formula	symmetry	system	functional	result	expt.
Na2ZnSnO4	No. 7	temperature: 300, grain: 20	DFT-r2SCAN	lattice thermal conductivity κ_L in the c direction at 300 K from the phonon BTE with the r2SCAN functional 7.06 W/(m·K)	-
chalcopyrite-type ZnSnSb2	-	temperature: 300	r2SCAN+rVV10	lattice thermal conductivity κ_L in the c direction at 300 K from the phonon BTE with the r2SCAN functional 11.95 W/(m·K)	thermal conductivity 4.1 W/(m K) (polycrystal, 85% dense, 295 K, less the electrons' part, laser flash)
BaMg2F6	No. 62	temperature: 300	DFT-r2SCAN	lattice thermal conductivity κ_L in the c direction at 300 K from the phonon BTE with the r2SCAN functional 2.54 W/(m·K)	-
ordered Mg0.8Zn0.2Se	No. 82	temperature: 300	r2SCAN+rVV10	lattice thermal conductivity κ_L in the c direction at 300 K from the phonon BTE with the r2SCAN functional 13.58 W/(m·K)	-
BaMg2O3	No. 36	temperature: 300	DFT-r2SCAN	lattice thermal conductivity κ_L in the c direction at 300 K from the phonon BTE with the r2SCAN functional 6.40 W/(m·K)	-
löllingite (FeAs2)	-	temperature: 300	DFT-r2SCAN	lattice thermal conductivity κ_L in the c direction at 300 K from the phonon BTE with the r2SCAN functional 41.33 W/(m·K)	-
Ca3Al2O6	R3c	temperature: 300	DFT-r2SCAN	lattice thermal conductivity κ_L in the c direction at 300 K from the phonon BTE with the r2SCAN functional 1.63 W/(m·K)	-
La3YO6	No. 206	temperature: 300, grain: 20	DFT-r2SCAN	lattice thermal conductivity κ_L in the c direction at 300 K from the phonon BTE with the r2SCAN functional 6.47 W/(m·K)	-
Mg2NbN3	No. 15	-	DFT-r2SCAN	lattice thermal conductivity κ_L in the c direction at 300 K from the phonon BTE with the r2SCAN functional 27.06 W/(m·K)	-
ordered MoSe0.5S1.5	No. 11	temperature: 300	r2SCAN+rVV10	lattice thermal conductivity κ_L in the c direction at 300 K from the phonon BTE with the r2SCAN functional 2.62 W/(m·K)	-
ZnBe2Te3	No. 44	temperature: 300	DFT-r2SCAN	lattice thermal conductivity κ_L in the c direction at 300 K from the phonon BTE with the r2SCAN functional 19.02 W/(m·K)	-
ordered BeTe0.6Se0.4	No. 5	temperature: 300	DFT-r2SCAN	lattice thermal conductivity κ_L in the c direction at 300 K from the phonon BTE with the r2SCAN functional 36.18 W/(m·K); lattice thermal conductivity enhancement on isotopic purification at 300 K (r2SCAN) 41.2 %	-
ordered ZnSe0.8S0.2	No. 82	temperature: 300	DFT-r2SCAN	lattice thermal conductivity κ_L in the c direction at 300 K from the phonon BTE with the r2SCAN functional 15.32 W/(m·K)	-
Cd3BeTe4	No. 121	temperature: 300, grain: 20	r2SCAN+rVV10	lattice thermal conductivity κ_L in the c direction at 300 K from the phonon BTE with the r2SCAN functional 3.51 W/(m·K)	-
Ba4In2Te2Se5	No. 44	temperature: 300	DFT-r2SCAN	lattice thermal conductivity κ_L in the c direction at 300 K from the phonon BTE with the r2SCAN functional 0.65 W/(m·K)	-
ZrGe2O6	P-31m	temperature: 300, grain: 1	DFT-r2SCAN	lattice thermal conductivity κ_L in the c direction at 300 K from the phonon BTE with the r2SCAN functional 15.90 W/(m·K)	-